Sb2Se2Te [R-3m], -1.5% uniaxial strain along [1-100] by PBE+D3(BJ) (remark: without LO-TO splitting) → top optical phonon 195 cm⁻¹
NbWAl6 [P4/mmm], at 12 GPa by GGA-PBEsol (remark: without LO-TO splitting) → top optical phonon 416 cm⁻¹
Th2Si [I4/mcm] by PET-MAD-S 1.6 (machine-learned potential) (remark: without LO-TO splitting) → top optical phonon 261 cm⁻¹
SnGeSi12 [R3m] by PET-MAD-S 1.6 (machine-learned potential) (remark: without LO-TO splitting) → top optical phonon 500 cm⁻¹
B2 VRu [Pm-3m] by GGA-PBE (remark: without LO-TO splitting) → top optical phonon 86 cm⁻¹
trigonal tellurium, +2% biaxial strain in the (0001) plane, other dimensions held by PBE+D3(BJ) (remark: without LO-TO splitting) → top optical phonon 127 cm⁻¹ [experiment: unstrained Te (P3121): highest zone-centre phonon 141.2 cm⁻¹ (powder, Raman)]
VNb2GeSi5 [I4mm] by PET-OMat-S (machine-learned potential) (remark: without LO-TO splitting) → top optical phonon 333 cm⁻¹
LiCuBr2 [P4/mmm] by SevenNet-l3i5 (machine-learned potential) (remark: without LO-TO splitting) → top optical phonon 193 cm⁻¹
ordered WSe1.5S0.5, 2D sheet by PET-OMAD-S (machine-learned potential) (remark: without LO-TO splitting) → top optical phonon 390 cm⁻¹
Cu2Pt3 [P-3m1] by EAM (force field) (remark: without LO-TO splitting) → top optical phonon 238 cm⁻¹
InGaSe2 [R3m], +4.5% uniaxial strain along [1-100] by r2SCAN+D3(BJ) (remark: without LO-TO splitting) → top optical phonon 264 cm⁻¹
ordered HfS0.5Se1.5 [P3m1] by PBE+D3(BJ) (remark: without LO-TO splitting) → top optical phonon 303 cm⁻¹
chalcopyrite CuInSe2 [I-42d] by PET-OMat-S+D3(BJ) (machine-learned potential) (remark: without LO-TO splitting) → top optical phonon 212 cm⁻¹ [experiment: highest zone-centre phonon 212 cm⁻¹ (unpolarised far-infrared reflectivity)]
Ag3GaO3 [R32] by SevenNet-0 (machine-learned potential) (remark: without LO-TO splitting) → top optical phonon 640 cm⁻¹
Cu2NCl [C2] by GGA-PBE (remark: without LO-TO splitting) → top optical phonon 533 cm⁻¹
Cd3ZnS3Se [R3m], +2.4% biaxial strain in the (10-10) plane, other dimensions held by PET-OMat-S+D3(BJ) (machine-learned potential) (remark: without LO-TO splitting) → top optical phonon 267 cm⁻¹
orthorhombic iridium monosilicide by GGA-PBE (remark: without LO-TO splitting) → top optical phonon 419 cm⁻¹
CuPt-ordered In0.5Ga0.5As [R3m], +1% biaxial strain in the (0001) plane by PET-OMAD-S (machine-learned potential) (remark: without LO-TO splitting) → top optical phonon 238 cm⁻¹
Sr2HfSnO6 [Fm-3m] by GGA-PBE (remark: without LO-TO splitting) → top optical phonon 807 cm⁻¹
ordered Ge0.75Si0.25 [P-4m2], +1% uniaxial strain along [001] by PET-OMat-S (machine-learned potential) (remark: without LO-TO splitting) → top optical phonon 383 cm⁻¹
Ba3HfPb2O9 [P4/mmm] by SevenNet-l3i5 (machine-learned potential) (remark: without LO-TO splitting) → top optical phonon 658 cm⁻¹
ordered AlAs0.4Sb0.6 [I-4m2], +0.5% biaxial strain in the (001) plane by GGA-PBEsol (remark: without LO-TO splitting) → top optical phonon 349 cm⁻¹
ordered MgSe0.25Te0.75 [P3m1] by LDA (remark: without LO-TO splitting) → top optical phonon 309 cm⁻¹
Ga2AlN3 [P3m1] by PET-OMat-S (machine-learned potential) (remark: without LO-TO splitting) → top optical phonon 736 cm⁻¹
ZrCd2 [I4/mmm] by PET-OMAD-S (machine-learned potential) (remark: without LO-TO splitting) → top optical phonon 165 cm⁻¹
ordered Hf0.5Ti0.5O2 [I-4m2], at 5 GPa by LDA (remark: without LO-TO splitting) → top optical phonon 728 cm⁻¹
baddeleyite-type TaNO, -1.2% uniaxial strain along [001] by CHGNet 0.3.0 (machine-learned potential) (remark: without LO-TO splitting) → top optical phonon 701 cm⁻¹ [experiment: unstrained TaNO (P21/c): highest zone-centre phonon 835 cm⁻¹ (powder, Raman at ambient conditions)]
CdI2-type hafnium disulfide, +3% biaxial strain in the (0001) plane, other dimensions held by PBE+D3(BJ) (remark: without LO-TO splitting) → top optical phonon 315 cm⁻¹ [experiment: unstrained HfS2 (P-3m1): highest zone-centre phonon 336 cm⁻¹ (single crystal, Raman scattering)]
InGa2N3 [I-4m2], +2% biaxial strain in the (001) plane by r²SCAN (remark: without LO-TO splitting) → top optical phonon 636 cm⁻¹
Cr4Sn2CN [P-3m1] by PET-OMat-S (machine-learned potential) (remark: without LO-TO splitting) → top optical phonon 610 cm⁻¹
CuCrS2 (copper chromium disulfide) [R3m], +2% biaxial strain in the (0001) plane by r²SCAN (remark: without LO-TO splitting) → top optical phonon 399 cm⁻¹
Al4TeSe2S [P3m1], on the lattice of Ga4TeSe2S by PBE+D3(BJ) (remark: without LO-TO splitting) → top optical phonon 459 cm⁻¹